crystal, space group, system, method, remark, result, measured
potassium lead tantalum oxide (KPbTa2O6), #225, -1% uniaxial strain along [110], GGA-PBEsol, -, volume per atom 13 Å^3/atom, -
La2SbSe, Fd-3m, -, sX-LDA, -, theoretical bandgap 0.0 eV, -
cobalt thiogallate, #164, -, rVV10, -, electronic density of states near the Fermi level (within about 0.2 eV) 0.241 states/eV per atom; spin polarisation of the electronic states near the Fermi level 99.94 %; GH 22.29 GPa; VRH-averaged elastic modulus E 57.76 GPa; elastic stiffness constant C11 116.4 GPa; elastic stiffness constant C12 42.25 GPa, -
Ga2In2N2AsSb, #5, -, GGA-PBEsol, -, electronic density of states near the Fermi level (within about 0.2 eV) 0.079 states/eV per atom, -
iridium germanide (Ir3Ge), #221, on the lattice of Ni3Ge, HISS, -, B0 998 GPa, -
Li2Ti3TaO8, P4332, -, r²SCAN, -, B0 135 GPa, -
C5OsSe5, #15, -, SCAN+rVV10, doubtful: it includes the strain energy of another functional's geometry, heat of formation 1.0 eV/atom, -
Ru3FeCa2Si2P2, #45, -, r²SCAN, -, electronic density of states near the Fermi level (within about 0.4 eV) 0.495 states/eV per atom; energy relative to the C2 ordering -0.187 meV/atom, -
Ga2In3P4As, #119, at 6 GPa, HSE06, -, unit-cell edge length a 3.965 angstrom; cell length c 28.34 angstrom; crystallographic density Dx 5.088 g/cc; average nearest-neighbour interatomic distance 2.407 angstrom; shortest As–neighbor distance in the first coordination shell 2.535 angstrom; d_max from As to its first coordination shell 2.535 angstrom, -
erbium molybdenum oxide (ErMoO4), #141, -, GGA-PBEsol, -, crystallographic density Dx 6.314 g/cc; average nearest-neighbour interatomic distance 1.879 angstrom; unit-cell edge length a 7.284 angstrom; cell length c 6.487 angstrom; mean bond length between the Er site and its 8 nearest neighbours 2.412 angstrom, -
CuBa2Si2O7, #113, at 4 GPa, GGA-PBEsol, -, volume per atom 14 Å^3/atom, CuBa2Si2O7 (P-421m) at ambient pressure: volume = 15.19 Å³/atom (diffraction)
La2ScInO6, P21/c, at 9 GPa, r²SCAN, -, volume per atom 13 Å^3/atom, -
Ni3Co3GeSi5, #25, -1.5% biaxial strain in the (001) plane, PET-OMat-S (machine-learned potential), -, "energy relative to the unstrained structure 5.029 meV/atom; average in-plane normal stress (+ tensile, − compressive) -4.656 GPa", -
silver vanadium sulfide (AgVS2), #194, -, HSE06, -, theoretical bandgap 0.0 eV, -
beryllium zinc telluride (BeZn4Te5), #82, -, GGA-PBEsol, -, crystallographic density Dx 5.662 g/cc; average nearest-neighbour interatomic distance 2.531 angstrom; unit-cell edge length a 9.441 angstrom; cell length c 5.980 angstrom; mean bond length between the Zn site and its 4 nearest neighbours 2.625 angstrom, -
CB4Cl6O, #160, -, MN12-SX, -, theoretical smallest direct gap 5.545 eV, -